| Compound | Space group | System | Theory | Remark | Result | experiment |
|---|---|---|---|---|---|---|
| ThBaTeO₆ | No. 188 | - | r2SCAN meta-GGA | - | magnetic moment 0.00 μ_B/atom | - |
| Be₂OsCo₃Ta₂ | No. 224 | - | r2SCAN meta-GGA | - | maximum magnetic moment on an individual atom 1.14 μB; spontaneous magnetization 0.00 T; absolute value of the spin polarization at EF 0.0 %; E(lowest non-FM order) − E(FM) -32 meV per magnetic atom | - |
| VTlBr₃ | No. 194 | - | r²SCAN+U | - | maximum spin polarization of the current over all directions 0.0 %; maximum altermagnetic spin splitting 0.00 eV; average AM spin splitting 0.000 eV; energy gain of the most stable altermagnetic configuration over the lowest non-altermagnetic one -0.8 meV per magnetic atom | - |
| FeKSiO₄ | No. 82 | - | r²SCAN+U | - | magnetic moment 0.00 μ_B/atom | - |
| FeMnF₅ | No. 20 | - | r²SCAN+U | - | cell volume per atom 12.4 Å³/atom | - |
| U3ZrN4S2 | P-3m1 | - | the Hubbard-I limit (on PBEsol, with multiplets scaled as the lanthanides' are) | - | Hubbard-I f-ion valence 4; energy cost of promoting an electron from the occupied bands into the f states within Hubbard-I 2.1 eV | - |
| BiAgSr₂ | No. 225 | - | r2SCAN meta-GGA | - | cell volume per atom 32.4 Å³/atom | - |
| Al2TiSnO6 | P-3 | - | r²SCAN+rVV10 | - | mass density 4.51 g cm⁻³; energy above the convex hull of competing phases 64 meV atom⁻¹; cohesive energy (E_coh) 6.22 eV per atom | - |
| cerium hexaboride | No. 221 | - | r2SCAN meta-GGA | - | maximum magnetic moment on an individual atom 0.95 μB; absolute value of the spin polarization at EF 0.0 % | ordered moment = 0.7 μB (CaB6 type, for Ce, 1.3 K) |
| CuLi₂SiO₄ | No. 121 | - | DFT (PBE) | - | maximum magnetic moment on an individual atom 0.56 μB; spontaneous magnetization 0.00 T; E(lowest non-FM order) − E(FM) -5 meV per magnetic atom | - |
| LuRb₂IO₆ | No. 225 | - | DD-r²SCANH with spin-orbit coupling | - | smallest vertical gap relative to the band gap Eg, both from DD-r2SCANH 0.00 eV | - |
| TiRhLiO₄ | No. 74 | - | DFT-LDA | - | cell volume per atom 10.0 Å³/atom | - |
| Ba2WMoO6 | Fm-3m | no spin | r2SCAN meta-GGA | - | bulk modulus 193 GPa | - |
| rubidium tetrachloroaurate(III) | No. 15 | - | r²SCAN+rVV10 | - | cell volume per atom 28.1 Å³/atom | volume = 29.33 Å³/atom (diffraction) |
| SnV₃ | No. 63 | without spin polarization | r2SCAN meta-GGA | - | cell volume per atom 15.3 Å³/atom | SnV3 (Pm-3n): volume = 15.44 Å³/atom (diffraction) |
| SnKSb | No. 186 | - | DFT (PBE) | - | calculated minimum direct energy gap 0.38 eV | - |
| SnAgPt₄Na₄ | No. 5 | - | r2SCAN meta-GGA | - | cell volume per atom 21.4 Å³/atom | - |
| KLi2Bi | P63/mmc | - | r²SCAN+rVV10 | - | ΔEf -0.57 eV per atom | - |
| caesium tellurite | No. 150 | - | r²SCAN+rVV10 | - | mass density 4.76 g cm⁻³; energy above the convex hull of competing phases -113 meV atom⁻¹; cohesive energy (E_coh) 3.77 eV per atom | - |
| FeTlO₂ | No. 122 | - | r²SCAN+U | - | maximum magnetic moment on an individual atom 3.68 μB; spontaneous magnetization 0.00 T; E(lowest non-FM order) − E(FM) -323 meV per magnetic atom | - |
| BaTlO₂Br | No. 63 | - | an optimally tuned hybrid (PBE-based) | - | tuned percentage of short-range HF exchange 16.0 %; spread of the Wannier function used for tuning 1.47 Å² | - |
| Al₉Mn₆Cr₂Ce₂ | No. 166 | - | r2SCAN meta-GGA | - | calculated bandgap 0.00 eV | - |
| Be₂Fe₅P | No. 46 | - | r2SCAN meta-GGA | - | magnetic moment 1.44 μ_B/atom | - |
| Au₃CsS₂ | No. 164 | - | G₀W₀@r²SCAN (with r²SCAN's spin-orbit coupling added) | - | calculated G0W0+SOC direct band gap 2.97 eV; calculated direct QP gap minus fundamental QP gap (G_0W_0, SOC included) 0.00 eV | - |
| GdLa₄S₄Cl | No. 12 | - | r2SCAN meta-GGA | - | modulus of elasticity in shear 36 GPa; E-modulus 93 GPa | - |
| thiospinel Rh₂NiS₄ | - | - | r2SCAN meta-GGA | - | cell volume per atom 16.2 Å³/atom | - |
| NbCoF₆ | No. 2 | - | r²SCAN+U | the magnetic order is undecided | maximum magnetic moment on an individual atom 2.63 μB; spontaneous magnetization 0.21 T; E(lowest non-FM order) − E(FM) 0.0 meV per magnetic atom | - |
| PtZnO₃ | No. 161 | - | vdW-DF-cx | - | mass density 9.66 g cm⁻³; energy above the convex hull of competing phases 47 meV atom⁻¹ | - |
| TiZnY₂O₆ | No. 11 | - | r²SCAN+U | - | mass density 5.00 g cm⁻³; energy above the convex hull of competing phases 25 meV atom⁻¹ | - |
| CoCuF₆ | No. 74 | - | r²SCAN+U | - | magnetic moment 0.00 μ_B/atom | - |
| PtCs₃H | No. 221 | - | r²SCAN+rVV10 | - | cell volume per atom 33.9 Å³/atom | - |
| ferric antimonate | No. 13 | - | r2SCAN meta-GGA | - | cell volume per atom 12.3 Å³/atom | - |